With GGA-PBEsol, we obtain for Ga substituting for Si in MnP-type PdSi in Pnma (6.25% Ga) a DOS near E<sub>F</sub> (about ±0.4 eV) of 0.269 states/eV per atom.
With GGA-PBE, we obtain for the (111) surface of Ru in Fm-3m (19.8 Å film) a γ<sub>surf</sub> of 2.3 J m⁻².
With PBE+D3(BJ), we obtain for a sheet of LiBiCl4 in C2/m (1 layer) an energy of cleavage of 0.2 J m⁻².
With SevenNet-0 (machine-learned potential), we obtain for spinel MgGa2O4 in Fd-3m an E<sub>f</sub> of -2.2 eV atom⁻¹.
Calculations on a sheet of W3MoS6Se2 in Cm (1 layer) with LDA yield an electron effective mass of 0.50 m_0.
Calculations on the (11-20) surface of ScAlN2 in R-3m (7.6 Å film) with GGA-PBEsol yield a γ<sub>surf</sub> of 2.9 J m⁻².
With GGA-PBE, we obtain for the BaMnAu2(110) surface in #123 (9.7 Å thick film) (remark: doubtful: it includes the strain energy of another functional's geometry) a γ<sub>surf</sub> of 0.3 J m⁻².
Calculations on In4Ga2ScAlN8 in C2 with PET-MAD-S 1.6 (machine-learned potential) yield a polycrystalline shear modulus in the Voigt-Reuss-Hill approximation of 70.24 GPa, a VRH Young's modulus of 182.9 GPa, an ω<sub>max</sub>(Γ) of the simulation cell of 659.9 cm-1, a formation energy referenced to the I-4 phases of In<sub>2</sub>GaAlN<sub>4</sub> and In<sub>2</sub>GaScN<sub>4</sub> of 12.65 meV atom⁻¹, a ν<sub>H</sub> of 0.302 and a polycrystalline longitudinal sound velocity of 6.445 km/s.
Calculations on Ta2NbGe6 in C222 with r²SCAN yield an average bond length from Nb to its 10 closest atoms of 2.792 Å.
Calculations on zirconium incorporated on the tin sublattice (ZrSn) in tin platinum selenide (SnPtSe<sub>4</sub>) in No. 164 (1 in every 4 substituted) with PBE+D3(BJ) yield a DOS near E<sub>F</sub> (about ±0.4 eV) of 0.263 states/eV per atom.
Calculations on TaPbSe2 in P-6m2 with AM05 yield a mean Fermi velocity ⟨v<sub>F</sub>⟩ of 5.288 10⁵ m/s.
With GGA-PBE, we obtain for a slab model of the (001) surface of SiO<sub>2</sub> (thickness: approx. 9 Å) an E<sub>vac</sub> − E<sub>CBM</sub> of 4.4 eV.
Calculations on the Ge<sub>3</sub>C (10-10) surface in No. 186 (6.2-Å-thick slab) with LDA (remark: doubtful: it includes the strain energy of another functional's geometry) yield a γ<sub>surf</sub> of 0.9 J m⁻².
With GGA-PBE, we obtain for the AuSbTe<sub>2</sub> (11-20) surface in No. 160 (8.3-Å-thick slab) an average distance from each atom to its closest neighbor of 2.743 Å, a film thickness (nucleus to nucleus) of 8.492 Å and a minimum atomic pair distance r<sub>min</sub> of 2.614 Å.
With GGA-PBEsol, we obtain for a neutral sulfur antisite on the palladium site (SPd) in a sheet of platinum palladium sulfide (PtPdS<sub>4</sub>) (36-atom simulation cell) a thickness d from the bottommost to the topmost atom of 2.578 Å, a mean outward relaxation of the nearest neighbours around the defect of 0.041 Å and a largest atomic shift in the host crystal of 0.063 Å.
With LDA, we obtain for the (100) surface of GeSiO4 in Pmn21 (6.9 Å film) an average distance from each atom to its closest neighbor of 1.748 Å, a film thickness (nucleus to nucleus) of 6.056 Å and a minimum atomic pair distance r<sub>min</sub> of 1.640 Å.
With RPBE, we obtain for the ordered Zr<sub>0.5</sub>Ti<sub>0.5</sub>O<sub>2</sub> (100) surface in No. 51 (7.8-Å-thick slab) an E<sub>vac</sub> − E<sub>CBM</sub> of 4.1 eV.
Calculations on the Co-Au-In compound CoAuIn<sub>2</sub> in No. 65 with SevenNet-0 (machine-learned potential) yield an E<sub>f</sub> of 0.0 eV atom⁻¹.
With WC, we obtain for a freestanding sheet of ordered AlTe<sub>0.5</sub>S<sub>0.5</sub> (remark: doubtful) an E<sub>vac</sub> − E<sub>CBM</sub> of 3.9 eV.
With HSE, we obtain for a slab model of the (110) surface of yttrium scandium nitride (YScN<sub>2</sub>) (t<sub>film</sub> ≈ 10 Å, surface ∥ parent {100}_cubic, outermost Y → Ga) an E<sub>vac</sub> − E<sub>CBM</sub> of 4.3 eV.
Experimentally, Sb (R-3m) has a volume of 29.96 Å³/atom (4 K, diffraction). Calculations on rhombohedral Sb in No. 166 with GGA-PBEsol yield an atomic volume of 30 Å^3/atom.
Calculations on N substituting for O in CuO in F-43m (25% N) with GGA-PBE yield a DOS near E<sub>F</sub> (about ±0.4 eV) of 0.798 states/eV per atom.
With GGA-PBEsol, we obtain for a (010)-oriented surface of silver tin phosphide (Ag<sub>3</sub>SnP<sub>7</sub>) in No. 11 (16.5-Å-thick slab) an E<sub>vac</sub> − E<sub>CBM</sub> of 4.9 eV.
With PBE+D3(BJ)+SOC, we obtain for a freestanding sheet of Sb<sub>2</sub>SeTe<sub>2</sub> in No. 160 (1-layer) (remark: doubtful) a VBM depth below vacuum of 5.3 eV.
With GGA-PBEsol, we obtain for a (110)-oriented surface of Lu-Y-Os-Ag compound LuYOsAg in No. 216 (9.7-Å-thick slab) a γ<sub>surf</sub> of 1.4 J m⁻².
With LDA, we obtain for BiSbTe<sub>3</sub> in No. 10 (remark: doubtful: it includes the strain energy of another functional's geometry) an E<sub>f</sub> of -0.2 eV atom⁻¹.
Calculations on a neutral zirconium vacancy defect (VZr) in hafnium zirconium titanium oxide (HfZr<sub>2</sub>TiO<sub>8</sub>) in No. 121 (relative to the pure elements, supercell of 24 atoms) with GGA-PBEsol (remark: doubtful) yield a defect formation enthalpy ΔH<sub>f</sub> of 15.1 eV.
With GGA-PBE, we obtain for the (11-20) surface of TiS in P-6m2 (8.2 Å film) an average distance from each atom to its closest neighbor of 2.429 Å, a film thickness (nucleus to nucleus) of 6.902 Å and a minimum atomic pair distance r<sub>min</sub> of 2.399 Å.
Calculations on the Hg<sub>3</sub>S<sub>2</sub>Se (010) surface in No. 8 (6.3-Å-thick slab) with HSE yield an E<sub>vac</sub> − E<sub>CBM</sub> of 4.3 eV.
With GGA-PBE, we obtain for a neutral Cd vacancy in a sheet of CdBr2 (36-atom cell) a VBM depth below vacuum of 7.3 eV.
With HSE, we obtain for BiSbS<sub>2</sub>I<sub>2</sub> in No. 31 a calculated E<sub>g</sub> of 2.3 eV.
Calculations on the CsCNS (100) surface in No. 62 (11.9-Å-thick slab) with GGA-PBEsol yield an average distance from each atom to its closest neighbor of 1.780 Å, a film thickness (nucleus to nucleus) of 11.54 Å and a minimum atomic pair distance r<sub>min</sub> of 1.191 Å.